First-principles data

* C16H16N2O4 [P-1, triclinic]: r²SCAN+rVV10 volume per atom 9 A^3/atom [experimental value: volume = 9.40 Å³/atom (173 K, diffraction)]
* C10H12MnN2O6 [C2/c]: r²SCAN+rVV10 principal EFG component Vzz at the N site -6.53 ×10²¹ V/m², EFG asymmetry (N) 0.31, magnitude of e²qQ/h at the N site 3.23 MHz, highest nuclear quadrupole resonance frequency of nitrogen 2.68 MHz, principal EFG component Vzz at the Mn site -1.25 ×10²¹ V/m², EFG asymmetry (Mn) 0.05
* CuMg14ZnO16 (copper magnesium zinc oxide) [P4/mmm, tetragonal]: r2SCAN volume per atom 9 A^3/atom
* Ag3VO4 [Pmn21]: r2SCAN principal EFG component Vzz at the V site 0.75 ×10²¹ V/m², EFG asymmetry (V) 0.22, magnitude of e²qQ/h at the V site 0.944 MHz, highest nuclear quadrupole resonance frequency of vanadium 0.201 MHz
* Sc4SnGe2 [I-42d]: r2SCAN ρλ product along the least favorable axis 213 ×10⁻¹⁶ Ω m²
* HgGa2SnCl8 (mercury gallium tin chloride) [R-3m, rhombohedral]: r²SCAN+rVV10 volume per atom 28 A^3/atom
* TiTaMoMn [F-43m]: r2SCAN formation energy -0.1 eV per atom
* Li2Ag2HgF6 (lithium silver mercury fluoride) [C2/m, monoclinic]: r²SCAN shifted to the HSE06 gap n∞ 1.71, optical dielectric constant 2.91, optical constant n at 589 nm 1.75, Δn(λ → ∞) 0.068, birefringence at a wavelength of 589 nm 0.088, energy at which direct absorption first reaches 1 per micrometre 3.21 eV
* La2MgMnSe5 (lanthanum magnesium manganese selenide) [Cmc21, orthorhombic]: r2SCAN E above hull 20 meV/atom, E_coh 4.65 eV per atom, density 5.60 g cm⁻³
* Sc3Rh2Al intermetallic [P4/mmm, tetragonal]: r2SCAN avg. Bader vol. (Sc) 10.8 Å3, avg. Bader vol. (Rh) 24.3 Å3, avg. Bader vol. (Al) 23.9 Å3
* Ag2ZnAl [Cm]: r2SCAN formation energy 0.0 eV per atom
* TlSb(CO3)2 [C2/c, monoclinic]: r²SCAN+rVV10 electron effective mass 0.82 m_0